Computed values

Q: What does LDA give for La$_{2}$PTe in P4/mmm, tetragonal?
A: The volume is 29.1 Å³ per atom.

Q: What does WC give for rocksalt ZrN in Fm-3m, cubic (-1.5% biaxial strain parallel to (001))?
A: The volume is 11.6 Å³ per atom.
Experiment gives unstrained ZrN (Fm-3m) a volume of 11.99 Å³/atom (diffraction).

Task: estimate the PET-OMAD-S (machine-learned potential) result for Na$_{2}$HI in P4/mmm, tetragonal.
Answer: volume 27.0 Å³ per atom

Q: What does PBEsol give for AlSb in F-43m (+3% uniaxial strain along [001])?
A: The volume is 29.5 Å³ per atom.
Measurements on unstrained AlSb (F-43m) find a volume of 28.86 Å³/atom (diffraction).

Q: What does r²SCAN+rVV10 give for brucite MgH2O2 in P-3m1 (+2% biaxial strain in the (0001) plane)?
A: The volume is 8.0 Å³ per atom.
In the lab, unstrained MgH2O2 (P-3m1) shows a volume of 8.20 Å³/atom (diffraction).

Q: What does EAM (force field) give for AlMo$_{3}$ in P4/mmm, tetragonal (remark: doubtful: it relaxed to a cell whose proportions differ from the given one's by over 8%)?
A: The volume is 16.0 Å³ per atom.

Q: What does PBEsol give for AlN (-0.5% biaxial strain parallel to (10-10))?
A: The volume is 10.4 Å³ per atom.
As measured, unstrained AlN (P63mc) has a volume of 10.43 Å³/atom (diffraction).

Q: What does PBEsol give for Ru$_{3}$Cu in P-6m2, hexagonal?
A: The volume is 13.0 Å³ per atom.

Task: estimate the PBEsol result for rocksalt ScSe.
Answer: volume 19.6 Å³ per atom
As measured, ScSe (Fm-3m) has a volume of 20.09 Å³/atom (diffraction).

Q: What does r²SCAN give for Li2PdAl in F-43m?
A: The volume is 13.9 Å³ per atom.
When it is measured, the volume is 13.72 Å³/atom (diffraction).

Q: What does PBEsol give for Mg3ZnO4 in I4/mmm (+3.6% biaxial strain in the (001) plane)?
A: The volume is 9.9 Å³ per atom.

Q: What does r²SCAN give for AgAu in P3m1?
A: The volume is 17.4 Å³ per atom.